| Crystal | Symmetry | Functional | Result | measured |
|---|---|---|---|---|
| ZrTaNb | P3m1 | PBEsol | density 10.71 g cm⁻³; nearest-neighbor distance averaged over all atoms 2.846 Å; unit-cell edge length a 4.704 Å; c-axis lattice parameter 2.955 Å; avg. NN distance at the Zr site (14 neighbors) 3.090 Å | - |
| MgHg3S2Se2 | R-3m | r²SCAN | density 8.157 g cm⁻³; nearest-neighbor distance averaged over all atoms 2.764 Å; unit-cell edge length a 3.917 Å; c-axis lattice parameter 38.99 Å; avg. NN distance at the Hg site (6 neighbors) 2.827 Å | - |
| K2H2S | I4/mmm | HSE06 | density 1.789 g cm⁻³; nearest-neighbor distance averaged over all atoms 2.162 Å; unit-cell edge length a 5.383 Å; c-axis lattice parameter 7.193 Å; avg. NN distance at the K site (18 neighbors) 3.410 Å | - |
| La2RuCuZn4 | Amm2 | r²SCAN | density 7.535 g cm⁻³; nearest-neighbor distance averaged over all atoms 2.575 Å; unit-cell edge length a 7.481 Å; b-axis lattice constant 4.180 Å; c-axis lattice parameter 9.923 Å; avg. NN distance at the Ru site (9 neighbors) 2.751 Å | - |
| SrMgAl | P4/nmm | r²SCAN | density 2.603 g cm⁻³; nearest-neighbor distance averaged over all atoms 3.103 Å; unit-cell edge length a 4.733 Å; c-axis lattice parameter 7.913 Å; avg. NN distance at the Al site (4 neighbors) 2.914 Å | - |
| ordered W2Si0.25Ge0.75 | P422 | r²SCAN | density 15.79 g cm⁻³; nearest-neighbor distance averaged over all atoms 2.541 Å; unit-cell edge length a 6.024 Å; c-axis lattice parameter 4.974 Å; avg. NN distance at the W site (5 neighbors) 2.604 Å | - |
| CsK2Rb2F5 | C2/m | r²SCAN | density 3.625 g cm⁻³; nearest-neighbor distance averaged over all atoms 2.719 Å; unit-cell edge length a 13.18 Å; b-axis lattice constant 3.935 Å; c-axis lattice parameter 9.678 Å; conventional-cell β 119.4 deg | - |
| Zr3FeZn2 | P4/mmm | r²SCAN | density 7.156 g cm⁻³; nearest-neighbor distance averaged over all atoms 2.831 Å; unit-cell edge length a 3.290 Å; c-axis lattice parameter 9.867 Å; avg. NN distance at the Fe site (8 neighbors) 2.786 Å | - |
| PbGe2Cl6 | C2/m | r²SCAN | density 3.005 g cm⁻³; nearest-neighbor distance averaged over all atoms 2.407 Å; unit-cell edge length a 13.07 Å; b-axis lattice constant 7.621 Å; conventional-cell β 107.8 deg; Cl-site bond distance averaged over the first neighbor shell 2.347 Å | - |
| MnPtNi2 | P4/mmm | r²SCAN | density 12.15 g cm⁻³; nearest-neighbor distance averaged over all atoms 2.608 Å; unit-cell edge length a 3.689 Å; c-axis lattice parameter 3.688 Å; avg. NN distance at the Mn site (12 neighbors) 2.608 Å | - |
| LiAlS2 | R-3m | HSE06 | density 2.588 g cm⁻³; nearest-neighbor distance averaged over all atoms 2.462 Å; unit-cell edge length a 3.476 Å; c-axis lattice parameter 18.03 Å; avg. NN distance at the Al site (6 neighbors) 2.414 Å | - |
| Cd2Be2STe3 | P3m1 | HSE06 | density 5.184 g cm⁻³; nearest-neighbor distance averaged over all atoms 2.519 Å; unit-cell edge length a 4.149 Å; c-axis lattice parameter 14.13 Å; avg. NN distance at the Be site (4 neighbors) 2.470 Å | - |
| SrNa2SiTe4 | I-42m | r²SCAN | density 4.086 g cm⁻³; nearest-neighbor distance averaged over all atoms 2.765 Å; unit-cell edge length a 8.149 Å; c-axis lattice parameter 8.226 Å; avg. NN distance at the Na site (5 neighbors) 3.267 Å | - |
| La2AsTe | P4/mmm | r²SCAN | density 6.250 g cm⁻³; nearest-neighbor distance averaged over all atoms 3.171 Å; unit-cell edge length a 4.485 Å; c-axis lattice parameter 6.345 Å; avg. NN distance at the Te site (6 neighbors) 3.172 Å | - |
| KAgCl2 | R-3m | HSE06 | density 2.330 g cm⁻³; nearest-neighbor distance averaged over all atoms 2.547 Å; unit-cell edge length a 4.803 Å; c-axis lattice parameter 23.31 Å; avg. NN distance at the Ag site (2 neighbors) 2.337 Å | - |
| SnGeIn2S5 | R3m | rVV10 | density 4.517 g cm⁻³; nearest-neighbor distance averaged over all atoms 2.621 Å; unit-cell edge length a 3.884 Å; c-axis lattice parameter 49.07 Å; avg. NN distance at the In site (6 neighbors) 2.728 Å | - |
| GeV2S4Se2 | P-3m1 | rVV10 | density 4.293 g cm⁻³; nearest-neighbor distance averaged over all atoms 2.435 Å; unit-cell edge length a 3.411 Å; c-axis lattice parameter 17.69 Å; avg. NN distance at the Ge site (6 neighbors) 2.433 Å | - |
| V2W3C2N3 | P-6m2 | r²SCAN | density 12.29 g cm⁻³; nearest-neighbor distance averaged over all atoms 2.128 Å; unit-cell edge length a 2.850 Å; c-axis lattice parameter 13.82 Å; avg. NN distance at the V site (6 neighbors) 2.124 Å | - |
| CaAu2Si2 | I4/mmm | r²SCAN | density 8.636 g cm⁻³; nearest-neighbor distance averaged over all atoms 2.601 Å; unit-cell edge length a 4.331 Å; c-axis lattice parameter 10.05 Å; avg. NN distance at the Au site (4 neighbors) 2.555 Å | a = 4.32, c = 10.02 Å (diffraction) |
| VPd2 | Immm | r²SCAN | density 10.35 g cm⁻³; nearest-neighbor distance averaged over all atoms 2.681 Å; unit-cell edge length a 2.716 Å; b-axis lattice constant 3.776 Å; c-axis lattice parameter 8.255 Å; avg. NN distance at the V site (12 neighbors) 2.707 Å | a = 2.75, b = 3.751, c = 8.25 Å (diffraction, on the paper's own axes) |
| MgHg2SSe2 | Cmc21 | r²SCAN | density 6.282 g cm⁻³; nearest-neighbor distance averaged over all atoms 2.536 Å; unit-cell edge length a 12.76 Å; b-axis lattice constant 7.344 Å; c-axis lattice parameter 6.945 Å; avg. NN distance at the Mg site (4 neighbors) 2.515 Å | - |
| Ba2SrCaCd | P4/mmm | r²SCAN | density 3.070 g cm⁻³; nearest-neighbor distance averaged over all atoms 3.496 Å; unit-cell edge length a 6.689 Å; c-axis lattice parameter 6.224 Å; avg. NN distance at the Cd site (6 neighbors) 3.267 Å | - |
| SrMgPdSi2 | I-4m2 | r²SCAN | density 4.610 g cm⁻³; nearest-neighbor distance averaged over all atoms 2.649 Å; unit-cell edge length a 4.269 Å; c-axis lattice parameter 10.85 Å; avg. NN distance at the Pd site (4 neighbors) 2.623 Å | - |
| NbCu5 | Cmmm | r²SCAN | density 8.956 g cm⁻³; nearest-neighbor distance averaged over all atoms 2.519 Å; unit-cell edge length a 4.323 Å; b-axis lattice constant 8.109 Å; c-axis lattice parameter 4.344 Å; avg. NN distance at the Cu site (12 neighbors) 2.662 Å | - |
| Mg2SnGeAs4 | I-4 | r²SCAN | density 4.284 g cm⁻³; nearest-neighbor distance averaged over all atoms 2.507 Å; unit-cell edge length a 6.022 Å; c-axis lattice parameter 11.54 Å; As–neighbour distance averaged over the 4 closest atoms 2.574 Å | - |
| ScZr4NbSi4 | P4/m | r²SCAN | density 5.592 g cm⁻³; nearest-neighbor distance averaged over all atoms 2.623 Å; unit-cell edge length a 6.973 Å; c-axis lattice parameter 3.757 Å; avg. NN distance at the Nb site (4 neighbors) 2.758 Å | - |
| CsCl | P63/mmc | HSE06 | density 3.209 g cm⁻³; nearest-neighbor distance averaged over all atoms 3.523 Å; unit-cell edge length a 4.852 Å; c-axis lattice parameter 8.547 Å; avg. NN distance at the Cl site (6 neighbors) 3.523 Å | CsCl (Pm-3m): density = 3.9 g/cm³ |
| YSc4AlN6 | P-3m1 | r²SCAN | density 4.591 g cm⁻³; nearest-neighbor distance averaged over all atoms 2.238 Å; unit-cell edge length a 3.190 Å; c-axis lattice parameter 15.59 Å; avg. NN distance at the Al site (6 neighbors) 2.155 Å | - |
| L12 TaAl3 | - | r²SCAN | density 6.943 g cm⁻³; nearest-neighbor distance averaged over all atoms 2.808 Å; unit-cell edge length a 3.971 Å; avg. NN distance at the Al site (12 neighbors) 2.808 Å | TaAl3 (I4/mmm): density = 7.02 g/cm³ (298 K) |
| InGa3BAs5 | R3m | r²SCAN | density 5.341 g cm⁻³; nearest-neighbor distance averaged over all atoms 2.364 Å; unit-cell edge length a 3.954 Å; c-axis lattice parameter 48.88 Å; As-site bond distance averaged over the first neighbor shell 2.432 Å | - |
| Ge2Sc | Fmmm | r²SCAN | density 5.669 g cm⁻³; nearest-neighbor distance averaged over all atoms 2.670 Å; unit-cell edge length a 4.485 Å; b-axis lattice constant 5.218 Å; c-axis lattice parameter 9.523 Å; avg. NN distance at the Ge site (12 neighbors) 3.024 Å | - |
| AgBiW2O8 | P-1 | PBEsol | density 8.319 g cm⁻³; nearest-neighbor distance averaged over all atoms 1.902 Å; unit-cell edge length a 5.103 Å; b-axis lattice constant 5.934 Å; c-axis lattice parameter 6.303 Å; avg. NN distance at the Ag site (2 neighbors) 2.076 Å | - |